HSE gives orthorhombic Pb4V2O21Se6 (space group Fdd2, orthorhombic) a calculated band gap of 3.78 eV. Experiment gives BiSI (Pnma) a formation enthalpy of -121.7 kJ/mol (powder, 298 K, EMF of concentration cells). r2SCAN+D3 predicts that demicheleite-(I) (BiSI) (space group Pnma) has a formation energy of -0.50 eV/atom. In the lab, PbS (Fm-3m) shows a C44 of 24.8 GPa (galena, single crystal, 298 K). r2SCANh predicts that galena (PbS) (space group Fm-3m) has an elastic constant C33 of 142 GPa, an elastic constant C44 of 21.2 GPa and an elastic constant C66 of 21.2 GPa. As measured, FeO (Fm-3m) has a formation enthalpy of -266.52 kJ/mol (298 K). r2SCAN+D4 gives rocksalt iron monoxide a formation energy of -1.29 eV/atom. In the lab, ThOSe (P4/nmm) shows a = 4.038, c = 7.03 Å (PbFCl type). HSE gives ThOSe (space group P4/nmm) a lattice constant a of 4.016 Å and a lattice constant c of 7.052 Å. Experimentally, SbI3 (R-3) has a volume of 42.20 Å³/atom (diffraction). r²SCAN gives rhombohedral SbI3 (space group R-3) a volume of 44.4 Å³/atom. PBE+D3 predicts that monoclinic magnesium gallium sulfide (space group C2/c, monoclinic) (remark: of the electrons alone, at long wavelengths) has a refractive index of 2.41 and a birefringence of 0.0635. rev-vdW-DF2 predicts that cubic perovskite rubidium cobalt trifluoride has a calculated least direct gap of 0.55 eV. Experiment gives GaY (Cmcm) a formation enthalpy of -140 kJ/mol, or -0.74 eV/atom (powder, high-temperature direct synthesis calorimetry). revPBE gives orthorhombic GaY (space group Cmcm, orthorhombic) a formation energy of -0.66 eV/atom. LDA gives EuTiO3 (space group Pm-3m) a spin moment of Eu of 6.58 μB. Measurements on Mo3Fe2O8 (P63mc) find a band gap of 1.0 eV (polar hexagonal A2Mo3O8 (kamiokite type), single crystal, optical transmittance). PBE0 predicts that kamiokite (Mo3Fe2O8) has a calculated least direct gap of 2.86 eV. LDA predicts that chiolite Al3Na5F14 has a calculated least direct gap of 6.91 eV.